DFT results

ordered TiSi0.5Ge0.5 [Pmmm], under biaxial strain of +1% in the (001) plane, other dimensions fixed by GGA-PBEsol -> N(E) within ~0.2 eV of EF 0.628 states/eV per atom
YLuSi2O7 [C2] by MACE-MPA-0 (machine-learned potential) -> modulus of rigidity (Hill average) 63.67 GPa, E_Hill 166.1 GPa, ν_VRH 0.305, vL (polycrystal) 6.737 km s⁻¹, transverse elastic wave velocity in the polycrystal 3.571 km s⁻¹, ΘD (elastic) 504.5 K
rock-salt strontia, 10 GPa by PBE+D3 (remark: doubtful; without LO-TO splitting) -> highest phonon wavenumber at q = 0 (without LO–TO splitting) 257 cm^-1 [experiment: SrO (Fm-3m) at ambient pressure: highest zone-centre phonon = 224.2 cm⁻¹ (TO mode)]
ScGa2AlN4 [P-42m] by r²SCAN -> lowest q = 0 optical phonon frequency ν_opt (minus sign if imaginary) 190.2 cm^-1, mean clamped-ion dielectric constant 5.521, zero-frequency electronic refractive index (directional average) 2.350, optical anisotropy Δn (ne − no) -0.023
In3Cu5O4 [Cm], 5 GPa by SevenNet-0 (machine-learned potential) (remark: doubtful: it relaxed to a cell whose proportions differ from the given one's by over 8%) -> V/N 15.0 Å³/atom
PtNi3 [R-3m] by GGA-PBEsol -> length of lattice vector a 2.599 Å, c 24.39 Å, density ρ 12.96 g/cm^3, mean NN distance 2.472 Å
TaNbCN [P-6], uniaxial strain ε = -2% along [0001] by GGA-PBE -> N(E) within ~0.4 eV of EF 0.388 states/eV per atom, E_strain 8.136 meV atom⁻¹, uniaxial stress (tension positive) -10.86 GPa
Nb2Si4C3Ge3 [P3m1] by GGA-PBEsol -> V/N 16.3 Å³/atom
TiTaMo2 [Imm2], (100) in-plane biaxial strain of +3% by EAM (force field) -> E_strain 24.65 meV atom⁻¹, avg. in-plane stress (+ = tension) 7.729 GPa
CuAu-ordered InGaSb2 [P-4m2], -0.5% biaxial strain in the (001) plane by LDA -> length of lattice vector a 4.389 Å, c 6.270 Å, density ρ 5.886 g/cm^3, mean NN distance 2.668 Å, distance from gallium to the closest atom in its first coordination shell 2.638 Å, distance from Ga to its farthest first-shell neighbor 2.638 Å
ordered Zr0.5Ti0.5O2 [Pmmm] by GLLB-SC -> orientationally averaged effective hole mass (harmonic average) 2.857 m_e
PbZnTe2 [I4/mcm] by PET-MAD-S 1.6 (machine-learned potential) -> V/N 28.8 Å³/atom
ordered NbW0.5Mo0.5 [P2/m], under biaxial strain of -3.6% in the (100) plane, other dimensions fixed by PET-OMat-S (machine-learned potential) -> E_strain 73.13 meV atom⁻¹, avg. in-plane stress (+ = tension) -21.11 GPa
HgZn3S4 [P3m1] by HSE06@PBE -> calculated band-gap energy 1.74 eV
ordered LiTa0.5Nb0.5O3 [R3] by GGA-PBEsol -> calculated lowest direct band-gap energy E_dir 3.458 eV
ordered ZnS0.25Se0.5Te0.25 [Amm2] by LDA -> transverse elastic wave velocity in the polycrystal 2.363 km s⁻¹, ΘD (elastic) 279.7 K
Mg2GeSiO6 [Cc], +1.2% uniaxial strain along [010] by TPSS -> orientationally averaged effective hole mass (harmonic average) 3.876 m_e
VPtSi [F-43m], using the VNiSi cell parameters by GGA-PBEsol -> K0 382 GPa
Co2InSn [P21], 4 GPa by WC -> N(E) within ~0.2 eV of EF 0.824 states/eV per atom, DOS spin polarization near EF -63.76 %, highest spin moment of any atom 0.672 μ_B
SrPbZr2O6 [Pmm2] by LDA (remark: doubtful) -> me* 1.12 m_e
ordered In0.5Ga0.5P0.5As0.5 [P-4m2], (001) in-plane biaxial strain of +1.5% by GFN1-xTB (tight binding) -> lowest q = 0 optical phonon frequency ν_opt (minus sign if imaginary) 34.56 cm^-1
ordered Ge0.4Si0.6 [C2/m] by GGA-PBEsol -> calculated lowest direct band-gap energy E_dir 0.752 eV
Li2VBiO6 [R3] by r2SCAN+rVV10 (remark: doubtful) -> me* 0.75 m_e
MgSn5O6 [P4mm], (001) in-plane biaxial strain of -0.75% by r2SCAN+rVV10 (remark: doubtful) -> orientationally averaged effective hole mass (harmonic average) 1.182 m_e